First-principles data

formula & symmetry & case & method & result & lab value \\
\hline
LiCoPO4 & Cc & - & r²SCAN+U & net magnetic moment μ 0.00 μ_B/atom & LiCoPO4 (olivine, orthorhombic, Pnma): saturation moment per atom 0.5143 μB (along b, pulsed-field magnetization) \\
tetragonal ScNbNi2Sn2 & I-42d, #122 & - & r²SCAN+rVV10 & density 7.56 g/cm³; E_hull (compound itself excluded from the hull) -117 meV per atom; cohesive energy E_c 5.23 eV atom⁻¹ & - \\
monoclinic Zn3TeSe2 & Cc, #9 & temperature: 900, bands: hse06, carriers: holes, doping: 19 & strained cells' levels (r²SCAN, without spin-orbit coupling) & deformation potential E_def of the valence band 2.0 eV & - \\
Ba3Sn2O7 & I4/mmm & - & HSE06 hybrid DFT & calculated minimum vertical gap between the valence and conduction bands 3.97 eV; calculated energy gap including spin-orbit interaction 3.64 eV & - \\